At the PET-OMAD-S+D3(BJ) (machine-learned potential) level, ordered In$_{0.375}$Ga$_{0.625}$N in P3m1 shows a cell volume per atom of 12.7 Å³ per atom.

According to DFT (PBEsol), LaAlO3 in Imma (+1% uniaxial strain along [001]) has a cell volume per atom of 10.9 Å³ per atom. Experimentally, unstrained LaAlO3 (Pm-3m) has a volume of 11.11 Å³/atom (diffraction).

According to PET-MAD-S 1.6 (machine-learned potential), CsTlClF$_{2}$ in Imm2 has a cell volume per atom of 26.0 Å³ per atom.

At the GFN1-xTB (tight binding) level, ordered Ga$_{0.5}$Al$_{0.5}$P in P-4m2 (+0.75% uniaxial strain along [100]) shows a cell volume per atom of 22.0 Å³ per atom.